Calculations on the (001) facet of rock-salt ZnO (10.7 Å film) with DFT-PBEsol yield a theoretical Eg^dir of 2.281 eV. As measured, bulk ZnO (P63mc) has a band gap of 3.2 eV (bulk).
Calculations on ZnInGaTe4 (I-4, tetragonal) with rSCAN yield a cell volume per atom of 32.2 A^3/atom.
With hybrid DFT (HSE06), we obtain for the (11-20) facet of ordered AlP0.75As0.25 (R3m, rhombohedral) (9.8 Å film) a theoretical band gap Eg of 1.56 eV.
With rSCAN, we obtain for an Ag(Cd) center in CdIn2Se4 (P-42m, tetragonal) (1 in 4) (remark: doubtful: it includes the strain energy of another functional's geometry) a substitution energy E_sub of 2.02 eV.
Calculations on a V(Al)^0 center (site 2 of 2) in GaAl2BAs4 (Cm, monoclinic) (32-atom cell) with DFT (r2SCAN) yield a largest local spin magnetic moment μ_spin of 0.320 μ_B.
With DFT-PBE, we obtain for the (0001) facet of hcp Cu (4.1 Å film) a DOS within ~0.2 eV of EF of 0.356 states/eV per atom.
Calculations on Mn substituting for Ni (next to 4 Ge, 4 Pd and 2 Si) in Pd2Ni2SiGe3 (Pm) (under +3% of biaxial strain in the (001) plane (on the ordered crystal's own axes), 25% Mn) with DFT-PBEsol yield a DOS within ~0.4 eV of EF of 0.391 states/eV per atom, an electron spin polarization in an energy window around EF of -22.35 %, a net spin magnetisation per cell of 2.292 μ_B and a largest local spin magnetic moment μ_spin of 2.242 μ_B.
Calculations on the (001) facet of HfGa2-type TiAl2 (12.1 Å film) with EAM (force field) yield a surface formation energy of 1.09 J/m².
Calculations on the (100) facet of γ-TaNO (12.4 Å film) with HSE06@PBE yield a theoretical band gap Eg of 3.65 eV. Measurements on bulk TaNO (C2/m) find an optical gap of 2.15 eV (roughly, at an unstated temperature).
With DFT-PBE, we obtain for LaZn2InAs (P4/nmm) a cell volume per atom of 22.4 A^3/atom.
With LAK, we obtain for a neutral In vacancy in CuPt-ordered InGaP2 (R3m) (28-atom cell) (remark: doubtful: the moment doesn't fit the electron count, so bands are partly filled on this k-mesh) a net spin magnetisation per cell of 1.192 μ_B and a largest local spin magnetic moment μ_spin of 0.292 μ_B.
Calculations on a Li(i)^0 center in ordered TaAs0.5P0.5 (Imm2, orthorhombic) (36-atom cell) with DFT-PBE yield a DOS within ~0.4 eV of EF of 0.211 states/eV per atom.
Calculations on the (110) facet of Nowotny–Juza LiMgAs (4.4 Å film) with DFT-PBE yield an electron affinity of 2.90 eV.
With MACE-MPA-0 (machine-learned potential), we obtain for an As(P) center in AlP (Imm2, orthorhombic) (under -1% of biaxial strain in the (110) plane, 1 in 16) a substitution energy E_sub of 0.35 eV.
With DFT (LDA), we obtain for the (010) surface of CoFe (Cmmm) (10.0 Å film) (remark: doubtful: it includes the strain energy of another functional's geometry) a surface formation energy of 2.81 J/m².
Calculations on the (11-20) facet of NiFe (P-6m2, hexagonal) (4.9 Å film) with DFT-PBEsol yield a surface formation energy of 2.61 J/m².